Q: What does r2SCAN+rVV10 give for ZrSc2Y2P3 (space group #40)?
A: The average volume per atom is 19.6 Å³/atom.

Task: estimate the r2SCAN result for Ba2AgTaO5 (space group P21/m).
Answer: ρ 6.92 g/cm3, formation energy with respect to competing phases 37 meV/atom and cohesive energy 5.93 eV/atom

Task: estimate the r2SCAN+rVV10 result for Bi3RhTi (space group #65).
Answer: magnetic moment per atom 0.00 μ_B/atom

Q: What does r2SCAN give for Sn2LiK4N3 (space group #4)?
A: The average volume per atom is 27.2 Å³/atom.

Q: What does r2SCAN+rVV10 give for Al4Ge3SiSe4 (space group P3m1)?
A: The bulk elastic modulus is 38 GPa.

Q: What does r2SCAN give for the (01-18) surface of Ti5Si2C3 (space group R-3m)?
A: The surface energy σ is 2.34 J/m².

Q: What does r2SCAN+U give for NiSr3O5 (space group #123)?
A: The enthalpy of formation is -2.36 eV/atom.

Task: estimate the r2SCAN+U result for CrV2O6 (space group P42/mnm).
Answer: average volume per atom 9.8 Å³/atom

Q: What does r2SCAN give for ordered Ba1.5Sr0.5CuSe2 (space group #143)?
A: The ρ is 5.15 g/cm3, the formation energy with respect to competing phases is 64 meV/atom, the cohesive energy is 4.43 eV/atom and the density of states at the Fermi energy is 0.05 per eV per atom.

Task: estimate the r2SCAN result for Na2AlBO4 (space group P21/c).
Answer: magnetic moment per atom 0.00 μ_B/atom

Task: estimate the r2SCAN+U result for Rh2Mg2O5 (space group #55) (no spin).
Answer: enthalpy of formation -1.86 eV/atom

Q: What does r2SCAN+U+rVV10 give for NiBiLa2O6 (space group #2)?
A: The enthalpy of formation is -2.51 eV/atom.

Q: What does r2SCAN give for LaCoC2 (space group Amm2)?
A: The ρ is 6.77 g/cm3, the formation energy with respect to competing phases is 22 meV/atom, the cohesive energy is 6.25 eV/atom and the density of states at the Fermi energy is 0.30 per eV per atom.

Q: What does HSE06 give for copper metasilicate (space group #51)?
A: The magnetic moment per atom is 0.20 μ_B/atom.

Task: estimate the r2SCAN+DMFT at 600 K with a fixed double counting result for GaRhNiMn4Si (space group #25) (double counting: fixed, kelvin: 600).
Answer: percentage of magnetic-ion-derived states at the poorer edge of the DMFT gap E_g, reported as 0 if E_g is zero or set by a wide band 0.00 %

Task: estimate the HSE06+D3 result for HfSbSiSe6 (space group #12).
Answer: enthalpy of formation -0.70 eV/atom

Q: What does r2SCAN+U give for Cu3FeRh4O9 (space group Cmc21)?
A: The average volume per atom is 11.4 Å³/atom.

Q: What does r2SCAN+rVV10 give for HgSnAs2 (space group I-42d)?
A: The magnetic moment per atom is 0.00 μ_B/atom.

Task: estimate the r2SCAN+rVV10 result for Li2C2O4·8H2O (space group #2).
Answer: shear modulus μ 15 GPa and Young modulus 39 GPa

Q: What does HSE06 give for Fe4BaO7 (space group #59)?
A: The calculated smallest direct gap is 3.37 eV.

Task: estimate the r2SCAN+rVV10 result for SbB2O3F3 (space group #5).
Answer: magnetic moment per atom 0.00 μ_B/atom

As measured, ZnAl2S4 (Fd-3m) has a band gap of 3.5 eV (single crystal, 300 K, optical absorption edge).
Q: What does DD-r2SCANH with spin-orbit coupling give for ZnAl2S4 (space group P1)?
A: The calculated bandgap is 5.04 eV.

Task: estimate the r2SCAN+U result for Sc2FeYO6 (space group #33).
Answer: maximum magnetic moment on an individual atom 3.73 Bohr magnetons, net magnetization 0.00 T and E(lowest non-FM order) − E(FM) -138 meV per magnetic atom

Task: estimate the PBEsol+DMFT at 600 K, paramagnetic result for MnMgO3 ilmenite (double counting: following, bands: pbesol, kelvin: 600).
Answer: calculated energy gap of the paramagnetic state from dynamical mean-field theory 2.5 eV, largest long-lived local moment of the paramagnet along a single axis from dynamical mean-field theory 2.97 Bohr magnetons and largest instantaneous local magnetic moment along one axis from DMFT 3.17 Bohr magnetons

Task: estimate the r2SCAN+D4 result for bismuth zinc titanate (space group #1).
Answer: magnetic moment per atom 0.00 μ_B/atom

Q: What does r2SCAN+rVV10 give for ScS2 (space group #13)?
A: The ρ is 2.77 g/cm3, the formation energy with respect to competing phases is 28 meV/atom and the cohesive energy is 5.27 eV/atom.

Task: estimate the r2SCAN result for V3SnRh4O16 (space group #25).
Answer: enthalpy of formation -1.70 eV/atom

Q: What does r2SCAN give for CoFeSi (space group #216)?
A: The maximum magnetic moment on an individual atom is 2.73 Bohr magnetons, the net magnetization is 0.91 T, the magnitude of the spin polarization at the Fermi level is 100 % and the E(lowest non-FM order) − E(FM) is 101 meV per magnetic atom.

Q: What does r2SCAN+rVV10 give for Ti2SiS5 (space group #1)?
A: The enthalpy of formation is -1.26 eV/atom.

Q: What does r2SCAN+U give for Tm2CeO4 (space group #166)?
A: The ρ is 9.31 g/cm3, the formation energy with respect to competing phases is 107 meV/atom and the density of states at the Fermi energy is 0.23 per eV per atom.

Task: estimate the r2SCAN result for ReTiSr2O6 (space group #225).
Answer: shear modulus μ 106 GPa and Young modulus 269 GPa

Q: What does r2SCAN give for Al8Fe2Cr2Nd (space group #69) (remark: 4f moments left out)?
A: The magnetic-moment-induced volume change ΔV/V is 6.08 % and the degree of lattice deformation between the magnetic and nonmagnetic structures is 1.33 %.